First-principles data

* rhombohedral barium bismuthate in R-3, -0.8% [0001] uniaxial strain: r2SCAN+D3(BJ) average volume per atom 16 Å3/atom [measured: unstrained BaBiO3 (R-3): volume = 16.58 Å³/atom (diffraction)]
* Ca2CN2I2 in C2/m: GLLB-SC theoretical Eg (direct) 6.689 eV
* manganese hafnium oxide MnHfO3 in R-3: MACE-MPA-0 (machine-learned potential) bulk modulus B 156 GPa
* Nb-Ru compound Nb2Ru in I4/mmm: PET-OMAD-S (machine-learned potential) average volume per atom 16 Å3/atom
* gold boride AuB4 in R-3m: optB88-vdW electronic DOS in a window of about ±0.2 eV centered on the Fermi energy 0.314 states/eV per atom
* sodium silver bromide Na2AgBr3 in I4/mmm: DFT-r2SCAN maximum zone-centre phonon frequency ω_max of the modelled cell 165.3 cm^-1
* KLiMg2Bi2 in P4mm: GW (G0W0@r2SCAN) theoretical Eg (direct) 1.208 eV
* In3AsSb2 in P-4m2: OFR2 average volume per atom 32 Å3/atom
* Ag2CdGeSe3Te in Cm: DFT-r2SCAN lattice parameter a 8.575 Å, b 8.417 Å, c-axis length 7.448 Å, crystal density 5.720 g/cm³, mean nearest-neighbor separation 2.514 Å, β (conventional cell) 124.3 °
* yttrium gallium telluride Y2GaTe in R-3m: DFT-r2SCAN ab-plane ρ × λ 18.06 10⁻¹⁶ Ω m², c-axis resistivity scaling figure of merit (ρ0λ) 71.59 10⁻¹⁶ Ω m²
* zinc cadmium oxide Zn2CdO3 in Immm: DFT-r2SCAN (remark: doubtful) mean nearest-neighbor separation 1.899 Å, b 4.687 Å, c-axis length 10.74 Å, mean first-shell distance at the Zn site 1.809 Å
* Cr-Cu-In compound CrCu4In in F-43m: DFT (LDA) total magnetic moment per atom 0.6 μB per atom
* lutetium indium gallium nitride LuIn3GaN5 in R3m: AM05 harmonic mean of the directional hole effective masses 0.490 mₑ
* TiTa7 in P4/mmm, on the lattice of TiMo7: DFT-PBEsol lowest zone-center optical phonon frequency (negative if imaginary) 100.0 cm^-1
* PbHfO3 in Ima2: DFT-r2SCAN direction-averaged optical dielectric constant 5.195, n∞ (orientational average) 2.279
* RuIr2Si2 in P-3m1: OFR2 average volume per atom 14 Å3/atom
* rubidium hexabromostannate in I4/m: DFT-HSE06 theoretical Eg (direct) 2.502 eV
* Ta-Ag-Au compound Ta3Ag2Au in C2/m: DFT-PBEsol bulk modulus B 192 GPa
* Sn3As2S6 in P-3: DFT-HSE06 average volume per atom 26 Å3/atom
* niobium tungsten ruthenium silicide NbWRu6Si4 in I4/mmm, +1% [001] uniaxial strain, lateral dimensions fixed: HISS electronic DOS in a window of about ±0.4 eV centered on the Fermi energy 0.321 states/eV per atom
* ordered Si0.5Ge0.5 in Amm2: DFT-PBEsol lowest zone-center optical phonon frequency (negative if imaginary) 65.99 cm^-1
* WMoS4 in P-6m2, +1.5% biaxial strain in the (0001) plane: PBEsol on HSE06 bands + SOC electron mobility averaged over all directions at 300 K 257.9 cm²/(V s), electron mobility (strain-plane average, 300 K) 386.9 cm²/(V s), μe,⊥(300 K) along the strain-plane normal 0.050 cm²/(V s), directionally averaged hole mobility at 300 K 781.8 cm²/(V s), 300 K average hole mobility in the plane of the applied strain 947.9 cm²/(V s), hole mobility perpendicular to the strained plane at 300 K 449.6 cm²/(V s)
* AgTaWMo in Pmmm: DFT-HSE06 average volume per atom 16 Å3/atom
* titanium tin selenide TiSnSe4 in C2/m, +1.2% equibiaxial strain in (100): r2SCAN+D3(BJ) average volume per atom 24 Å3/atom